DFT results

compound & symmetry & system & functional & remark & result & experiment \\
\hline
ordered CuCrP$_{0.5}$As$_{0.5}$ & P4mm & - & PET-OMat-S (machine-learned potential) & without LO-TO splitting & ω$_{max}$(Γ) 354 cm⁻¹ & - \\
BaAgAs & P6$_3$/mmc & +3% (10$\bar{1}$0) biaxial strain & DFT (r2SCAN) & - & mean atomic volume 29.0 Å^3/atom & unstrained BaAgAs (P63/mmc): volume = 27.32 Å³/atom (diffraction) \\
beta-Y2Si2O7 & C2/m & +1% uniaxial strain along [001] & MACE-MPA-0 (machine-learned potential) & - & E$_{strained}$ − E$_{unstrained}$ 0.482 meV/atom; σ$_{uniaxial}$ (tensile > 0) 1.151 GPa & - \\
TiReS$_4$ & - & two-dimensional crystal, under an in-plane biaxial strain of -0.75% & CHGNet 0.3.0 (machine-learned potential) & - & E$_{strained}$ − E$_{unstrained}$ 1.546 meV/atom; average in-plane stress σ$_{2D}$ (+ tensile, − compressive) -0.705 N/m & - \\
tetragonal zirconium dioxide & - & uniaxial [110] strain of +0.75% & PET-OMAD-S (machine-learned potential) & - & mean atomic volume 11.1 Å^3/atom & unstrained ZrO2 (P42/nmc): volume = 11.13 Å³/atom (diffraction) \\
ordered Cd$_{0.5}$Hg$_{0.5}$S$_{0.25}$Te$_{0.75}$ & Pm & +2.4% (100) biaxial strain & DFT (PBEsol) & - & E$_{strained}$ − E$_{unstrained}$ 4.247 meV/atom; average in-plane stress (σ$_{xx}$ + σ$_{yy}$)/2 (tensile > 0) 0.836 GPa & - \\
Pb2BeS2Se & P3m1 & - & hybrid DFT (HSE06) & - & calculated band gap 0.25 eV & - \\
WNb$_3$ & R$\bar{3}$m & - & PET-OMAD-S (machine-learned potential) & - & single-crystal elastic constant C44 41.78 GPa; Poisson's ratio (Voigt–Reuss–Hill average) 0.403; v$_L$ (polycrystal) 4.481 km s⁻¹; shear sound speed (polycrystalline) 1.809 km s⁻¹; elastic-constant Debye temperature T$_D$ 237.2 K & - \\